Calculated properties

Experiment gives ZnSb (Pbca) at ambient pressure a volume of 24.41 Å³/atom (diffraction). DFT (LDA) gives orthorhombic zinc monoantimonide (under 6 GPa) a mean atomic volume of 21.3 Å3/atom.